First-principles data

1. Hf₂ZrTiSi₄ (Pm, #6), +0.75% shear, axes [010] and [001]: PET-MAD-S 1.6 (machine-learned potential) E_strained − E_unstrained 0.346 meV per atom, shear component of the stress tensor 0.936 GPa
2. TiV₂Co₂₀Si₆ (Fm3̄m, #225): DFT (PBE) largest on-site spin moment 1.070 μB
3. Pb2ZrTaO6 (P4/mmm), -2.25% biaxial strain in the (001) plane: rSCAN density of states N(E) averaged over approximately EF ± 0.2 eV 0.429 states/eV per atom
4. manganese phosphorus triselenide (MnPSe₃) (R3̄, #148), +4.5% shear, axes [112̄0] and [11̄00]: DFT-LDA calculated smallest direct gap 0.726 eV; vs measured: unstrained MnPSe3 (R-3): band gap 2.5 eV
5. zincblende gallium nitride (F4̄3m, #216), -1.5% axial strain in the [111] direction: DFT (PBE) E_strained − E_unstrained 2.881 meV per atom, σ (uniaxial, tension positive) -5.154 GPa
6. cubic lithium iodide, under biaxial strain of -3% in the (001) plane: GW (G₀W₀@PBE) calculated band gap 5.81 eV; vs measured: unstrained LiI (NaCl structure, Fm-3m): band gap 6.1 eV
7. ordered In₀.₇₅Ga₀.₂₅Se (P3m1, #156), -0.75% axial strain in the [11̄00] direction: PBE+D3(BJ) mean lateral strain ε_lat 0.191 %
8. CoNi₄Si₁₀ (I4/m, #87), under biaxial strain of +1% in the (001) plane: DFT (PBEsol) volume per atom 12.9 Å³ per atom
9. ordered CdSe₀.₅S₀.₅ (Pmn2₁, #31), under biaxial strain of +0.5% in the (001) plane: revPBE volume per atom 28.4 Å³ per atom
10. GeSb₂S₄ (R3̄m, #166): DFT-LDA volume per atom 20.9 Å³ per atom
11. PZT 50/50 (Pb₂ZrTiO₆) (P4/mmm, #123): HSEsol calculated band gap 2.83 eV
12. Ba₂Sb₂O₅ (P2₁/c, #14): DFT (PBE) mean bond length between the Sb site and its 4 nearest neighbours 2.144 Å